Calculated properties

| formula | space group | case | method | remark | result | observed |
|---|---|---|---|---|---|---|
| sigma-Ta₂Al | - | - | r2SCAN meta-GGA | - | lattice parameter a 9.904 angstrom; unit-cell parameter c 5.196 angstrom; mass per unit volume 12.67 g/cc; nearest-neighbor distance averaged over all atoms 2.655 angstrom; shortest Al–neighbor distance in the first coordination shell 2.680 angstrom; maximum first-shell Al–neighbour separation r_max 3.065 angstrom | a = 9.828, c = 5.232 Å (Nb2Al type), density = 12.774 g/cm³ (X-ray) |
| ordered In₀.₂₅Al₀.₇₅As | R3m | - | GGA-PBE | - | lattice parameter a 4.131 angstrom; unit-cell parameter c 40.54 angstrom; mass per unit volume 4.120 g/cc; nearest-neighbor distance averaged over all atoms 2.498 angstrom; shortest In–neighbor distance in the first coordination shell 2.600 angstrom; maximum first-shell In–neighbour separation r_max 2.669 angstrom | - |
| O8 Pb1 Si2 W1 | Imm2 | at 5 GPa | GGA-PBEsol | - | lattice parameter a 6.197 angstrom; unit cell dimension b 6.433 angstrom; unit-cell parameter c 6.104 angstrom; mass per unit volume 7.851 g/cc; nearest-neighbor distance averaged over all atoms 1.815 angstrom; average distance from the W site to its 6 nearest neighbors 1.980 angstrom | - |
| TbY3Co4Si4 | P4mm | - | GGA-PBE | - | lattice parameter a 3.993 angstrom; unit-cell parameter c 13.20 angstrom | - |
| Ca1 Fe1 Nb1 O6 Sr1 | F-43m | - | GGA-PBE | not the ground state | lattice parameter a 7.964 angstrom; mass per unit volume 4.898 g/cc; nearest-neighbor distance averaged over all atoms 2.149 angstrom | - |
| Al1 Bi2 Fe1 O6 | P4/mmm | at 4.5 GPa | GGA-PBEsol | - | lattice parameter a 3.733 angstrom; unit-cell parameter c 7.529 angstrom; mass per unit volume 9.446 g/cc; nearest-neighbor distance averaged over all atoms 2.022 angstrom; shortest O–neighbor distance in the first coordination shell 1.866 angstrom; maximum first-shell O–neighbour separation r_max 1.894 angstrom | - |
| S6 Se2 Sn3 V1 | P2/m | -0.8% biaxial strain in the (001) plane | PBE+D3(BJ) | - | lattice parameter a 6.342 angstrom; unit cell dimension b 3.552 angstrom; unit-cell parameter c 11.64 angstrom; mass per unit volume 4.798 g/cc; nearest-neighbor distance averaged over all atoms 2.516 angstrom; shortest V–neighbor distance in the first coordination shell 2.417 angstrom | - |
| ordered Ta₀.₅Nb₀.₅Ru | P4/mmm | - | GGA-PBE | - | lattice parameter a 3.060 angstrom; unit-cell parameter c 6.862 angstrom; mass per unit volume 12.30 g/cc; nearest-neighbor distance averaged over all atoms 2.725 angstrom | - |
| Cd4Hg2SeS5 | P3m1 | - | GGA-PBEsol | - | lattice parameter a 4.161 angstrom; unit-cell parameter c 20.37 angstrom; mass per unit volume 5.925 g/cc; nearest-neighbor distance averaged over all atoms 2.537 angstrom | - |
| C15 ZrFe₂ | - | - | GGA-PBEsol | - | lattice parameter a 6.918 angstrom; mass per unit volume 8.141 g/cc; nearest-neighbor distance averaged over all atoms 2.587 angstrom | a = 7.074 Å (C15 Laves, polycrystal, X-ray diffraction), density = 7.7 g/cm³ |
| O2 Ti1 | P3₁21 | +2% biaxial strain in the (0001) plane | GGA-PBEsol | - | lattice parameter a 5.826 angstrom; unit-cell parameter c 6.107 angstrom; mass per unit volume 2.216 g/cc; nearest-neighbor distance averaged over all atoms 1.813 angstrom; shortest O–neighbor distance in the first coordination shell 1.813 angstrom; maximum first-shell O–neighbour separation r_max 1.813 angstrom | unstrained O2 Ti1 (rutile, P42/mnm): density = 4.24 g/cm³ |
| O5 Ta1 V1 | Pm | - | GGA-PBE | - | lattice parameter a 3.839 angstrom; unit cell dimension b 3.671 angstrom; unit-cell parameter c 6.509 angstrom; mass per unit volume 5.744 g/cc; nearest-neighbor distance averaged over all atoms 1.826 angstrom; conventional unit cell angle β 100.6 deg | - |
| bcc V | - | - | GGA-PBE | - | lattice parameter a 2.996 angstrom; mass per unit volume 6.288 g/cc; nearest-neighbor distance averaged over all atoms 2.595 angstrom; shortest V–neighbor distance in the first coordination shell 2.595 angstrom; maximum first-shell V–neighbour separation r_max 2.595 angstrom | a = 3.02 Å (cubic), density = 6100 kg/m³, or 6.1 g/cm³ (at STP) |
| Ba1 O9 Sn1 Sr2 Ti2 | P3m1 | +2% biaxial strain in the (11-20) plane | GGA-PBE | - | lattice parameter a 5.756 angstrom; unit-cell parameter c 7.121 angstrom; mass per unit volume 5.540 g/cc; nearest-neighbor distance averaged over all atoms 2.116 angstrom; shortest Ba–neighbor distance in the first coordination shell 2.813 angstrom; maximum first-shell Ba–neighbour separation r_max 3.030 angstrom | - |
| Bi1 Ni2 Y5 | I4/mcm | - | GGA-PBEsol | - | lattice parameter a 7.599 angstrom; unit-cell parameter c 13.34 angstrom; mass per unit volume 6.647 g/cc; nearest-neighbor distance averaged over all atoms 2.897 angstrom; shortest Ni–neighbor distance in the first coordination shell 2.808 angstrom; maximum first-shell Ni–neighbour separation r_max 2.977 angstrom | - |
| F4 Mn1 Na1 | P2₁/c | - | GGA-PBE | - | lattice parameter a 5.821 angstrom; unit cell dimension b 4.999 angstrom; unit-cell parameter c 5.902 angstrom; mass per unit volume 3.142 g/cc; nearest-neighbor distance averaged over all atoms 1.936 angstrom; conventional unit cell angle β 108.7 deg | a = 5.736, b = 4.892, c = 5.748 Å (single crystal, single-crystal X-ray diffraction, on the paper's own axes) |